First-principles data

In experiments on ScB12 (Fm-3m) at ambient pressure, the volume is 7.80 Å³/atom (diffraction).
Q: What does r2SCAN give for cubic scandium dodecaboride (at 1.5 gigapascals)?
A: The cell volume per atom is 7.8 Å3/atom.

Task: estimate the MACE-MPA-0 (machine-learned potential) result for AgSc2Zn in Pmma, orthorhombic ((001) plane strained biaxially by +1.5%).
Answer: cell volume per atom 20.0 Å3/atom

Task: estimate the PBEsol result for Fe3Ni2Pt in Pmma, orthorhombic.
Answer: cell volume per atom 11.7 Å3/atom

Task: estimate the rVV10 result for C12H14Cl2P2O8 in P-1, triclinic.
Answer: cell volume per atom 10.7 Å3/atom

Task: estimate the HISS result for BCePRu2 in Cmcm, orthorhombic.
Answer: cell volume per atom 14.8 Å3/atom

Task: estimate the AM05 result for Ca4Cu3Zn in Pmm2, orthorhombic.
Answer: cell volume per atom 23.3 Å3/atom

Task: estimate the PBEsol result for Co2RuTa in P4/mmm, tetragonal (uniaxial strain ε = +1.2% along [100]).
Answer: cell volume per atom 12.6 Å3/atom

Task: estimate the PBEsol result for BiMnNi2 in P4/mmm, tetragonal (remark: doubtful: it relaxed to a cell whose proportions differ from the given one's by over 8%).
Answer: cell volume per atom 14.2 Å3/atom

Q: What does TPSS give for BAlN2 in Pca21 (+3% biaxial strain in the (001) plane)?
A: The cell volume per atom is 8.2 Å3/atom.

Q: What does MACE-MPA-0 (machine-learned potential) give for Nb7Sn in I4/mmm, tetragonal ((110) plane strained biaxially by +2.4%)?
A: The cell volume per atom is 18.9 Å3/atom.

Task: estimate the HSE06 result for F4HLi5 in R-3m, rhombohedral.
Answer: cell volume per atom 8.1 Å3/atom

Task: estimate the HSE06 result for Au2Sc3Zr in P4/mmm, tetragonal.
Answer: cell volume per atom 21.0 Å3/atom

Task: estimate the PBEsol result for rhodium dinitride (RhN2) in Pnnm, orthorhombic.
Answer: cell volume per atom 9.0 Å3/atom

Q: What does HSE06+D3 give for C16H48Ge4Tl2P2 in P-1, triclinic?
A: The cell volume per atom is 10.5 Å3/atom.

When unstrained BiNbO4 (P-1) is measured, the volume is 13.55 Å³/atom (diffraction).
Q: What does PBEsol give for bismuth orthoniobate (BiNbO4) in Cmc2_1, orthorhombic (uniaxial strain ε = +2% along [100])?
A: The cell volume per atom is 13.7 Å3/atom.

Task: estimate the HSE12+SOC result for CoV2 in I4/mcm, tetragonal.
Answer: cell volume per atom 12.1 Å3/atom

Task: estimate the HISS result for CoPbRhTi in F-43m, cubic (remark: not the ground state).
Answer: cell volume per atom 15.6 Å3/atom

Q: What does PBEsol give for La2NiO12Sr2W2 in R-3m, rhombohedral (at 10 gigapascals)?
A: The cell volume per atom is 11.6 Å3/atom.

As measured, VN (Fm-3m) has a volume of 8.82 Å³/atom (293 K, diffraction).
Q: What does r2SCAN give for VN in I41md?
A: The cell volume per atom is 8.5 Å3/atom.

Task: estimate the r2SCAN result for Li4Ba2SrCaP4 in C2/m (+1.5% uniaxial strain along [100]).
Answer: cell volume per atom 23.2 Å3/atom

In experiments on HgBr2 (Cmc21) at ambient pressure, the volume is 32.73 Å³/atom (diffraction).
Task: estimate the optB88-vdW result for mercury dibromide (HgBr2) in Cmc2_1, orthorhombic (at 1.5 gigapascals) (remark: doubtful).
Answer: cell volume per atom 27.2 Å3/atom

Task: estimate the r2SCAN result for In3AlN2Sb2 in Amm2.
Answer: cell volume per atom 22.5 Å3/atom

In experiments on unstrained C14H14N4O6 (P-1), the volume is 9.12 Å³/atom (100 K, diffraction).
Q: What does PET-OMat-S+D3(BJ) (machine-learned potential) give for C14H14N4O6 in P-1, triclinic (uniaxial strain ε = +1.2% along [010])?
A: The cell volume per atom is 8.9 Å3/atom.

Task: estimate the rev-vdW-DF2 result for InPtTi6 in Pm-3, cubic.
Answer: cell volume per atom 16.7 Å3/atom